Simulation summary

Calculations on CaGaON (space group Pca21) (temperature: 300) with DFT-HSE06 yield a lattice thermal conductivity along the c axis at 300 K (BTE, HSE06) of 10.64 W/m·K.
Calculations on rhombohedral Zn2Al2O5 (space group No. 160) (temperature: 300) with DFT-HSE06 yield a lattice thermal conductivity along the c axis at 300 K (BTE, HSE06) of 11.19 W/m·K.
Calculations on Sb2TeSe2 (space group R3m) (temperature: 300) with HSE06+D3 yield a lattice thermal conductivity along the c axis at 300 K (BTE, HSE06) of 0.85 W/m·K.
Calculations on tetragonal Ga4GeSb2Te (space group No. 82) (temperature: 300, grain: 20) with DFT-HSE06 yield a lattice thermal conductivity along the c axis at 300 K (BTE, HSE06) of 11.31 W/m·K.
Calculations on triclinic SrGeO3 (space group No. 2) (temperature: 300) with DFT-HSE06 yield a lattice thermal conductivity along the c axis at 300 K (BTE, HSE06) of 1.77 W/m·K.
Calculations on hexagonal Rb2TiSi3O9 (space group No. 176) (temperature: 300) with DFT-HSE06 yield a lattice thermal conductivity along the c axis at 300 K (BTE, HSE06) of 3.23 W/m·K.
With DFT-HSE06, we obtain for monoclinic BaAuO2 (space group No. 12) (temperature: 300) a lattice thermal conductivity along the c axis at 300 K (BTE, HSE06) of 2.86 W/m·K.
Measurements on KZnF3 (Pm-3m) find a thermal conductivity of 5.5 W/(m K) (295 K). Calculations on cubic KZnF3 (temperature: 300) with DFT-HSE06 yield a lattice thermal conductivity along the c axis at 300 K (BTE, HSE06) of 2.96 W/m·K.
Calculations on tetragonal Ag2HgGeTe4 (space group No. 82) (temperature: 300) with DFT-HSE06 yield a lattice thermal conductivity along the c axis at 300 K (BTE, HSE06) of 0.77 W/m·K.
With DFT-HSE06, we obtain for rhombohedral MgHgO2 (space group No. 166) (temperature: 300) a lattice thermal conductivity along the c axis at 300 K (BTE, HSE06) of 25.85 W/m·K.
Calculations on monoclinic Sr2LaSbO6 (space group No. 14) (temperature: 300) with DFT-HSE06 yield a lattice thermal conductivity along the c axis at 300 K (BTE, HSE06) of 2.06 W/m·K.
With HSE06+D3, we obtain for AlS (space group R3m) (temperature: 300) a lattice thermal conductivity along the c axis at 300 K (BTE, HSE06) of 4.29 W/m·K.
Calculations on stannite CuZn2GaSe4 (temperature: 300, grain: 1) with DFT-HSE06 yield a lattice thermal conductivity along the c axis at 300 K (BTE, HSE06) of 9.26 W/m·K.
With DFT-HSE06, we obtain for wurtzite-derived MgGeN2 (temperature: 300) a lattice thermal conductivity along the c axis at 300 K (BTE, HSE06) of 69.41 W/m·K.
Calculations on Ca2RuH6 (space group Fm-3m) (temperature: 300) with DFT-HSE06 yield a lattice thermal conductivity along the c axis at 300 K (BTE, HSE06) of 17.03 W/m·K.
With DFT-HSE06, we obtain for rhombohedral TbBiO3 (space group No. 161) (temperature: 300) a lattice thermal conductivity along the c axis at 300 K (BTE, HSE06) of 3.80 W/m·K.
Experimentally, AlO(OH) (Pmn21) has a thermal conductivity of 10.9 W/(m K) (polycrystal, 295 K, time-domain thermoreflectance). Calculations on AlO(OH) (space group Pmn21) (temperature: 300) with DFT-HSE06 yield a lattice thermal conductivity along the c axis at 300 K (BTE, HSE06) of 22.90 W/m·K.
Experiment gives LuVO4 (I41/amd) a thermal conductivity of 8 W/(m K) (single crystal, along c, undoped, approximate literature average). With DFT-HSE06, we obtain for zircon LuVO4 (temperature: 300) a lattice thermal conductivity along the c axis at 300 K (BTE, HSE06) of 7.39 W/m·K.
Calculations on orthorhombic AgSbTe (space group No. 62) (temperature: 300) with DFT-HSE06 yield a lattice thermal conductivity along the c axis at 300 K (BTE, HSE06) of 1.22 W/m·K.
Measurements on MgScAlO4 (R-3m) find a thermal conductivity of 4.2 W/(m K) (295 K, laser flash). With DFT-HSE06, we obtain for rhombohedral MgScAlO4 (space group No. 160) (temperature: 300) a lattice thermal conductivity along the c axis at 300 K (BTE, HSE06) of 19.43 W/m·K.
With DFT-HSE06, we obtain for hexagonal Li2O2 (space group No. 194) (temperature: 300) a lattice thermal conductivity along the c axis at 300 K (BTE, HSE06) of 4.41 W/m·K.
Calculations on tetragonal Al2SiTe (space group No. 122) (temperature: 300) with DFT-HSE06 yield a lattice thermal conductivity along the c axis at 300 K (BTE, HSE06) of 14.99 W/m·K.
With DFT-HSE06, we obtain for alpha-Li3AlH6 (temperature: 300) a lattice thermal conductivity along the c axis at 300 K (BTE, HSE06) of 6.16 W/m·K.
With DFT-HSE06, we obtain for beta-Sr2SiO4 (temperature: 300) a lattice thermal conductivity along the c axis at 300 K (BTE, HSE06) of 1.48 W/m·K.
With DFT-HSE06, we obtain for Ga2AlN3 (space group Cmc21) (temperature: 300) a lattice thermal conductivity along the c axis at 300 K (BTE, HSE06) of 125.81 W/m·K and an increase in lattice thermal conductivity on isotopic purification at 300 K (HSE06) of 6.0 %.
With DFT-HSE06, we obtain for orthorhombic Au2O3 (space group No. 43) (temperature: 300) a lattice thermal conductivity along the c axis at 300 K (BTE, HSE06) of 23.24 W/m·K.
With DFT-HSE06, we obtain for tetragonal LiCu2AsS4 (space group No. 121) (temperature: 300) a lattice thermal conductivity along the c axis at 300 K (BTE, HSE06) of 5.22 W/m·K.
With DFT-HSE06, we obtain for BiInO4 (space group P21/c) (temperature: 300) a lattice thermal conductivity along the c axis at 300 K (BTE, HSE06) of 17.66 W/m·K.
Calculations on rhombohedral Sr6ScGa(BO3)6 (space group No. 148) (temperature: 300) with DFT-HSE06 yield a lattice thermal conductivity along the c axis at 300 K (BTE, HSE06) of 2.54 W/m·K.
With DFT-HSE06, we obtain for monoclinic Ca3Al2As4 (space group No. 15) (temperature: 300) a lattice thermal conductivity along the c axis at 300 K (BTE, HSE06) of 1.73 W/m·K.
With DFT-HSE06, we obtain for tetragonal MgZnS2 (space group No. 115) (temperature: 300) a lattice thermal conductivity along the c axis at 300 K (BTE, HSE06) of 14.93 W/m·K.
With DFT-HSE06, we obtain for orthorhombic Hg2BeTe3 (space group No. 36) (temperature: 300) a lattice thermal conductivity along the c axis at 300 K (BTE, HSE06) of 1.53 W/m·K.